Computed values

Calculations on cubic AlP with DFT (LDA) yield a low-frequency dielectric constant of 10.5. Measurements on it find a static permittivity of 9.8 (zincblende, 298 K). Calculations on 4H-SiC (space group P6_3mc, No. 186) (initial structure: P63mc) with DFT-PBE yield a low-frequency dielectric constant of 10.5. In the lab, it shows a static permittivity of 9.7 (4H, 300 K). With DFT-PBEsol, we obtain for monoclinic HfO2 (space group P21/c) (at 9 GPa) a low-frequency dielectric constant of 16.5. In the lab, HfO2 (monoclinic, P21/c) at ambient pressure shows a static permittivity of 18 (298 K, approximate). With DFT-PBEsol, we obtain for NaBiS2 (space group R-3m, No. 166) (at p = 3 GPa) a low-frequency dielectric constant of 32.4. Calculations on 2H delafossite CuAlO2 (+2.4% equibiaxial strain in (0001), other strain components zero) with PBEsol+D3(BJ) yield a low-frequency dielectric constant of 9.7. When unstrained CuAlO2 (R-3m) is measured, the static permittivity is 5.5 (single crystal, along c, polarized infrared reflectance). Calculations on GaAl5Sb6 (space group P3m1, No. 156) with DFT-PBE (remark: doubtful) yield a low-frequency dielectric constant of 15.6. With DFT-PBEsol, we obtain for Ruddlesden-Popper Ba2SnO4 (space group I4/mmm) (+3% biaxial strain in the (110) plane, other dimensions held) a low-frequency dielectric constant of 26.4. With DFT-PBEsol, we obtain for HfSnO4 (space group Cmmm, No. 65) (under biaxial strain of +2% in the (001) plane) a low-frequency dielectric constant of 17.8. With DFT-PBE, we obtain for GaAl2PAs2 (space group Imm2, No. 44) (lattice parameters set to InAl2PAs2 values) (remark: doubtful) a low-frequency dielectric constant of 13.5. Calculations on monoclinic KO3Cl (space group P21/m) with DFT-PBEsol yield a low-frequency dielectric constant of 5.1. In the lab, KO3Cl (P21/m) shows a static permittivity of 5.1 (295 K, dielectric measurement at 2 MHz). With DFT (LDA), we obtain for cubic BaZrO3 (at p = 4.5 GPa) a low-frequency dielectric constant of 53.1. In experiments on BaZrO3 (Pm-3m) at ambient pressure, the static permittivity is 40 (ceramic, at 7 GHz). With DFT-PBEsol, we obtain for zinc-blende BeS (space group F-43m, No. 216) a low-frequency dielectric constant of 7.3. With DFT-PBE, we obtain for Zr2As3PS12 (space group Pm, No. 6) (+0.75% shear deformation between [001] and [010]) (remark: doubtful) a low-frequency dielectric constant of 12.5. Calculations on CaPbTi2O6 (space group P4mm, No. 99) with DFT-PBE yield a low-frequency dielectric constant of 31.3. When Ca0.50Pb0.50TiO3 (alloy) is measured, the static permittivity is 525 (298 K, approximate, ~80 nm thick polycrystalline film). Calculations on ordered In0.5Sc0.5N (space group P3m1, No. 156) (+2% [1-100] uniaxial strain) with DFT-PBEsol yield a low-frequency dielectric constant of 13.4. Calculations on rock-salt KH with DFT-PBEsol yield a low-frequency dielectric constant of 7.6. Calculations on NaTaN2 (space group R-3m, No. 166) with DFT-PBEsol yield a low-frequency dielectric constant of 393.3. With DFT-PBEsol, we obtain for matlockite (PbFCl) (-4.5% strain along [001], no Poisson relaxation) a low-frequency dielectric constant of 28.1. Calculations on cubic ZnSe (under biaxial strain of +1% in the (111) plane) with DFT-PBE (remark: doubtful) yield a low-frequency dielectric constant of 11.1. In experiments on unstrained ZnSe (F-43m), the static permittivity is 9.2 (300 K). With DFT-PBE, we obtain for BeZnS2 (space group P3m1, No. 156) a low-frequency dielectric constant of 8.3. Calculations on tetragonal BaTiO3 (space group P4mm, No. 99) (+1.8% shear deformation between [110] and [001]) with DFT-PBEsol yield a low-frequency dielectric constant of 60.9. In experiments on unstrained BaTiO3 (P4mm), the static permittivity is 1700 (ceramic, 298 K). With DFT-PBEsol, we obtain for Al3As2Sb (space group Imm2, No. 44) (under biaxial strain of -1% in the (001) plane) (remark: doubtful) a low-frequency dielectric constant of 12.3. Calculations on RuFeS4 (space group P2/m) (+1.5% biaxial strain in the (010) plane) with DFT-PBEsol (remark: doubtful) yield a low-frequency dielectric constant of 25.8. Calculations on LaScO3 (space group P3m1) with DFT-PBE yield a low-frequency dielectric constant of 25.7. In experiments on LaScO3 (Pnma), the static permittivity is 30 (298 K). With DFT-PBE, we obtain for periclase (MgO) (under biaxial strain of -1.6% in the (001) plane) a low-frequency dielectric constant of 10.3. Measurements on unstrained MgO (Fm-3m) find a static permittivity of 10 (298 K). With DFT-PBEsol, we obtain for ordered Mg0.5Cd0.5Te (space group P-4m2, No. 115) a low-frequency dielectric constant of 9.6. Calculations on antiperovskite Na3OCl (under biaxial strain of +1% in the (001) plane) with DFT-r2SCAN yield a low-frequency dielectric constant of 16.8. Calculations on Zn2InAlO5 (space group P6_3/mmc, No. 194) (+2% equibiaxial strain in (0001), other strain components zero) with DFT-r2SCAN yield a low-frequency dielectric constant of 10.2. With DFT-PBEsol, we obtain for stishovite (SiO2) (space group P4_2/mnm, No. 136) a low-frequency dielectric constant of 10.9. Experiment gives SiO2 (amorphous, silica glass) a static permittivity of 3.8 (298 K). With DFT-PBE, we obtain for Zn2SSe (space group P-4m2) (-1% biaxial strain in the (001) plane) a low-frequency dielectric constant of 10.0. With PBE+D3(BJ), we obtain for HfS3 (space group P21/m) (+4.5% biaxial strain in the (001) plane) (remark: doubtful) a low-frequency dielectric constant of 11.4. With DFT-PBE, we obtain for MgZnO2 (space group P3m1) (+2.4% biaxial strain in the (0001) plane) a low-frequency dielectric constant of 8.4.